First-principles data

| formula | symmetry | case | method | remark | result | measured |
|---|---|---|---|---|---|---|
| Mg3ZnO4 | P-6m2 | - | r2SCAN | - | unit-cell parameter a 3.477 angstrom; unit-cell edge length c 8.440 angstrom; crystal density 3.802 g/cm³; mean NN distance 2.007 angstrom; minimum first-shell distance around O 2.007 angstrom; maximum first-shell bond length around oxygen 2.141 angstrom | - |
| BaPtSn3 | I4mm | - | SevenNet-0 (machine-learned potential) | - | E_f -0.71 eV atom⁻¹ | - |
| GaAl₂P₃ | #44 | +2% uniaxial deformation along [100], cell otherwise fixed | HSE06 | - | theoretical smallest valence-to-conduction band gap at the same k-point 2.690 eV | - |
| NbN (niobium nitride) | #109 | - | CHGNet 0.3.0+D3(BJ) (machine-learned potential) | - | V/N 10.9 Å3/atom | NbN (Fm-3m): volume 10.57 Å³/atom (diffraction) |
| PGaO2S | P4mm | - | rVV10 | - | V/N 14.3 Å3/atom | - |
| ZrSnTaSe₄Te₂ | #8 | - | r2SCAN | - | bulk modulus 18 GPa | - |
| MgZnCl2 | C2/m | - | HSE06 | - | theoretical VBM–CBM gap 1.48 eV | - |
| Y₃Au₂Ga | #123 | +1.5% uniaxial strain parallel to [100] | PBEsol | - | V/N 22.4 Å3/atom | - |
| CrB-type vanadium monoboride | - | -0.8% uniaxial strain parallel to [010] | PBEsol | - | theoretical VBM–CBM gap 0.00 eV | unstrained VB (Cmcm): band gap 0 eV (metallic, no gap) |
| WNi₃Zn₂ | #123 | - | PET-OMat-S (machine-learned potential) | - | softest optical mode frequency at q = 0 (negative if unstable) 90.95 cm-1 | - |
| hexagonal dicobalt germanide | - | - | HSE12 | without LO-TO splitting | maximum zone-center phonon frequency (no LO-TO splitting) 310 cm-1 | - |
| LuCuO₂ | #194 | - | r2SCAN | - | Hill-averaged shear modulus G_H 40.19 GPa; VRH Young's modulus 107.0 GPa; elastic stiffness coefficient c11 166.2 GPa; elastic stiffness coefficient c12 28.50 GPa; elastic stiffness coefficient c13 81.19 GPa | - |
| AgNiGaAl | P4mm | - | PBEsol | - | bulk resistivity × MFP, directional mean 10.69 10⁻¹⁶ Ω m²; bulk resistivity × MFP, basal plane 10.42 10⁻¹⁶ Ω m²; ρ_0λ along c 11.28 10⁻¹⁶ Ω m²; Poisson's ratio (Hill) 0.384; longitudinal wave velocity of the polycrystalline aggregate 4.613 km/s; S-wave velocity of the polycrystalline material 2.002 km/s | - |
| KNaMg₂As₂ | #99 | - | HSE06 | - | theoretical VBM–CBM gap 1.70 eV | - |
| YScCu₂Si₂ | #44 | - | PBEsol | - | DOS within ~0.4 eV of E_F 0.454 states/eV per atom; highest phonon frequency at q = 0 for the cell used in the calculation 374.4 cm-1 | - |
| Ti₃Te | #223 | - | LDA | - | V/N 16.4 Å3/atom | - |
| ZnAl₂SeTe₃ | #1 | -0.75% uniaxial strain parallel to [001] | HSE06 | - | theoretical smallest valence-to-conduction band gap at the same k-point 2.529 eV | - |
| Cs₃KRb₂Au₃I₃ | #8 | - | r2SCAN | - | softest optical mode frequency at q = 0 (negative if unstable) 28.78 cm-1; ε_∞ (isotropic average) 3.101; direction-averaged n(0) 1.761 | - |
| ZrIn2Ga | I4/mmm | - | TPSS | - | V/N 20.5 Å3/atom | - |
| chalcopyrite CuGaS2 | I-42d | - | r2SCAN | - | elastic stiffness coefficient c44 54.09 GPa; highest phonon frequency at q = 0 for the cell used in the calculation 360.4 cm-1; Poisson's ratio (Hill) 0.306; longitudinal wave velocity of the polycrystalline aggregate 5.589 km/s; S-wave velocity of the polycrystalline material 2.957 km/s; Debye temperature (elastic) 371.5 K | Debye temperature 356 K (T to 0 K limit) |
| KCaBr₃ (potassium calcium bromide) | #63 | -0.75% equibiaxial strain in (001) | PET-OMat-S (machine-learned potential) | - | V/N 33.5 Å3/atom | - |
| TaAu₃ | #187 | - | HSE12s | - | DOS within ~0.2 eV of E_F 0.348 states/eV per atom; mean Fermi velocity ⟨v_F⟩ 7.027 10⁵ m/s; relative total energy (P4/mmm phase taken as zero) 46.62 meV atom⁻¹ | - |
| rocksaline MgMoN₂ | - | - | r2SCAN | - | V/N 9.6 Å3/atom | volume 9.68 Å³/atom (298 K, diffraction) |
| Si (silicon) | #11 | at 6 GPa | r2SCAN0 | - | theoretical smallest valence-to-conduction band gap at the same k-point 1.519 eV | Si (diamond, Fd-3m) at ambient pressure: smallest direct gap 3.4 eV (approximate) |